Simulation summary

Cs₂AgMoCl₆ (space group R3, no. 146)
functional: r2SCAN+U+rVV10
remark: the magnetic order is undecided
highest magnetic moment on any atom: 2.15 Bohr magnetons
saturation magnetization: 0.04 T
min(E_non-FM) − E_FM: -36 meV per magnetic atom

Cs3Bi2Cl9 (space group P-3m1)
functional: HSE06 hybrid DFT
calculated minimum direct band gap: 3.84 eV
lab value: Cs3Bi2Cl9 (Pnma): smallest direct gap 4.42 eV (295 K, continuum onset)

Mn₂F₅ (space group C2/c, no. 15)
functional: r2SCAN meta-GGA
highest magnetic moment on any atom: 3.97 Bohr magnetons
saturation magnetization: 0.00 T
min(E_non-FM) − E_FM: -6 meV per magnetic atom

InVCl₃ (space group P6₃/mmc, no. 194)
functional: PBE+U+D3
remark: without LO-TO splitting
highest phonon wavenumber at q = 0 (without LO–TO splitting): 310 cm⁻¹